Calculated properties

crystal, space group, system, measured, functional, remark, result
intermetallic MgZn2, C2/c, (001) plane strained biaxially by +1.5%, -, r²SCAN+D4, -, density of states within about 0.2 eV of the Fermi energy 0.251 states/eV per atom
intermetallic MoIr, Pnma, uniaxial [001] strain of -2%, -, DFT (r2SCAN), -, longest Ir bond length in the first coordination shell 2.809 angstrom; ⟨ε⊥⟩ 0.576 %
manganese tantalum boride (MnTa3B4), Pmm2, -, -, MACE-MPA-0 (machine-learned potential), -, Hill-averaged shear modulus GH 182.0 GPa; isotropic Young's modulus in the Voigt–Reuss–Hill (VRH) scheme 450.6 GPa; Poisson's ratio from the Hill-averaged bulk and shear moduli 0.238; vL (polycrystal) 6.508 km/s; transverse acoustic velocity vT in polycrystalline form 3.815 km/s; θD from elastic constants 572.5 K
Pb3GeSe4, R-3m, on the lattice of Pb3SnSe4, -, DFT (r2SCAN), -, calculated energy band gap 0.58 eV
barium nickel oxide (Ba6Ni5O15), R32, -, -, DFT (PBEsol), -, volume 13.6 Å^3/atom
NbSn2S4Se2, P3m1, at the lattice parameters of NbMo2S4Se2, -, BEEF-vdW, -, density of states within about 0.2 eV of the Fermi energy 0.469 states/eV per atom
lead scandium bismuth oxide (Pb2ScBiO6), Fm-3m, -, -, SevenNet-0 (machine-learned potential), -, volume 14.6 Å^3/atom
Hf2Zr3N4, P-3m1, at 3 GPa, -, rSCAN, -, calculated energy band gap 0.00 eV
C48H26N20, P-1, at 4.5 GPa, "C48H26N20 (P-1) at ambient pressure: volume 10.90 Å³/atom (200 K, diffraction)", r²SCAN+D3(BJ), -, volume 8.8 Å^3/atom
Ba3Ge4, Immm, -, -, SCAN+rVV10, -, density of states within about 0.2 eV of the Fermi energy 0.511 states/eV per atom
MgZnLa2Al2, Immm, -, -, hybrid DFT (HSE06), -, lowest optical phonon frequency at Γ (imaginary shown as negative) 81.44 cm⁻¹
intermetallic FeCo2Ga, P4/mmm, -, -, DFT (PBEsol), without LO-TO splitting, ω_max(Γ) 298 cm⁻¹